r2SCAN predicts that HfWO4 (No. 65) (biaxial ε∥ = -0.5%, (001) plane) has a volume of 11.9 A^3/atom.

EAM (force field) predicts that Co3Pd (No. 187) (remark: without LO-TO splitting) has a highest optical phonon frequency at Γ of 301 cm^-1.

PET-OMat-S (machine-learned potential) predicts that ZrIr4In (No. 216) has a minimum optical phonon frequency ω_min at the Γ point (imaginary modes negative) of -91.47 cm^-1.

HSE06@PBE predicts that Ga4Se3S (No. 156) (P3m1 site ordering, fraction of unlike pairs = 0%) has a theoretical E_gap of 1.70 eV.

WC predicts that HfO2 (Pca21) (+3% uniaxial strain along [100]) has a theoretical E_gap of 4.32 eV. Experiment gives unstrained HfO2 (monoclinic, P21/c) a band gap of 5.7 eV.

PBE+D3(BJ)+U predicts that wurtzite-derived ZnSiN2 (+1% (001) biaxial strain, out-of-plane dimension fixed) has an average electron effective mass of 0.33 m_0.

r2SCAN predicts that beta-GeTe has a volume of 26.4 A^3/atom. In experiments on it, the volume is 26.81 Å³/atom (diffraction).

PBE gives SnSiO4 (No. 47) (at a pressure of 10 GPa) a theoretical minimum direct energy gap of 1.924 eV.

PBEsol predicts that NbN (No. 109) (biaxial ε∥ = -1.5%, (001) plane) (remark: doubtful: the gap is so narrow that the bands may be crossed or inverted) has a theoretical minimum direct energy gap of 0.766 eV.

PBEsol predicts that LuYZrTa (No. 25) has a D(E) averaged from about 0.2 eV below to about 0.2 eV above EF of 0.977 states/eV per atom and a ⟨vF⟩ of 2.542 10⁵ m/s.

PBE predicts that Co3NiSi8 (No. 166) (at a pressure of 5 GPa) has a volume change of -2.712 %.

PBE predicts that TaNbO5 (No. 12) (-2% axial strain in the [010] direction) has a volume of 13.9 A^3/atom.